Calculated properties

## La<sub>2</sub>CoPtSi<sub>2</sub> (lanthanum cobalt platinum silicide) in Pmmn, orthorhombic
PBE results
largest spin moment on one atom: 0.020 μB

## intermetallic CoAu<sub>2</sub>InSn in P3m1, trigonal
LDA (VWN) results
density of states within about 0.2 eV of the Fermi level: 1.284 states/eV per atom
spin polarisation near the Fermi level: -69.60 %
largest spin moment on one atom: 1.513 μB

## intermetallic MnCu<sub>2</sub> in Pnma, orthorhombic, +1.5% uniaxial strain along [100]
SevenNet-0 (machine-learned potential) results
remark: doubtful: it relaxed to a cell whose proportions differ from the given one's by over 8%
volume: 13 Å³/atom

## Mg<sub>5</sub>ZnSe<sub>6</sub> (magnesium zinc selenide) in Cmmm, orthorhombic
r²SCAN results
hole mass (harmonic mean over directions): 0.513 m_e

## GeN<sub>2</sub>Sn in Ima2, orthorhombic
vdW-DF-C09 results
mean electron effective mass: 0.25 m_e

## WMoS<sub>4</sub> (tungsten molybdenum sulfide) in P-6m2, hexagonal, +2% biaxial strain in the (0001) plane
PBE+D3(BJ) results
energy relative to the unstrained cell: 11.82 meV/atom
mean in-plane stress, positive in tension: 5.461 GPa

## Cd<sub>4</sub>SeTe<sub>6</sub>Zn<sub>3</sub> in Cm, monoclinic
PBEsol results
hole mass (harmonic mean over directions): 0.159 m_e

## HgSiBi2 in P3m1, at 3 GPa
PBEsol results
density of states within about 0.2 eV of the Fermi level: 0.506 states/eV per atom

## MgSnN2 in R3m, +1% biaxial strain in the (11-20) plane
LDA results
lowest optical phonon at the zone centre (negative if imaginary): 114.5 cm⁻¹

## Ca2ScVO6 in I4/m, +2% biaxial strain in the (001) plane
SevenNet-0 (machine-learned potential) results
energy relative to the unstrained cell: 6.668 meV/atom
mean in-plane stress, positive in tension: 4.385 GPa

## SiSn in P6<sub>3</sub>/mmc, hexagonal
PBEsol results
volume: 27 Å³/atom

## HfZr in P-6m2, at 6 GPa
PBE results
density of states within about 0.2 eV of the Fermi level: 0.885 states/eV per atom
mean Fermi velocity: 3.089 10⁵ m/s

## C<sub>7</sub>Ge<sub>5</sub> in Cm, monoclinic, at 2 GPa
PBEsol results
calculated band gap: 0.0 eV

## HfSnS<sub>4</sub> (hafnium tin sulfide), ultrathin sheet
HSE06 results
electron affinity: 6.1 eV

## C<sub>2</sub>SiW in P3m1, trigonal
PBE results
remark: doubtful: it includes the strain energy of another functional's geometry
formation energy: 0.2 eV/atom

## Cd7Si in P4/mmm, +1% uniaxial strain along [001], other dimensions held
PBEsol results
remark: doubtful: the k-mesh, or the interpolation on it, may be too coarse
energy relative to the unstrained cell: 0.283 meV/atom

## K4Sb2O5 in Amm2, -3.6% uniaxial strain along [001]
PBE results
longest distance from K to its first shell of neighbours: 2.920 Å
mean transverse strain: 0.710 %

## AgIS<sub>4</sub> in I4<sub>1</sub>/a, tetragonal
WC results
formation energy: 0.2 eV/atom

## Zr<sub>2</sub>TiNiSi<sub>4</sub> (zirconium titanium nickel silicide) in Pm, monoclinic, -4.5% biaxial strain in the (100) plane, other dimensions held
MACE-MPA-0 (machine-learned potential) results
energy relative to the unstrained cell: 71.72 meV/atom
mean in-plane stress, positive in tension: -18.78 GPa

## rock-salt GeS in Fm-3m, cubic
PBEsol results
volume: 19 Å³/atom
measured: GeS (Pnma): volume = 20.48 Å³/atom (diffraction)

## Cs2SnCdI6 in P4/m
HSE06@PBE results
calculated smallest direct gap: 2.070 eV

## cubic perovskite BaO<sub>3</sub>Zr, started as Pm-3m
HSE06@PBE results
calculated smallest direct gap: 5.296 eV
measured: smallest direct gap = 5.3 eV (cubic perovskite, Γ-Γ)

## cubic CdSe in F-43m, cubic, +1.5% uniaxial strain along [001]
vdW-DF-C09 results
remark: without LO-TO splitting
highest zone-center phonon frequency: 182 cm-1
measured: unstrained CdSe (zincblende, F-43m): zone-centre TO phonon = 169 cm⁻¹ (300 K)

## PtPd<sub>2</sub>NiSi<sub>4</sub> (platinum palladium nickel silicide) in Pm, monoclinic, +2.25% uniaxial strain along [010], other dimensions held
PBE results
calculated band gap: 0.0 eV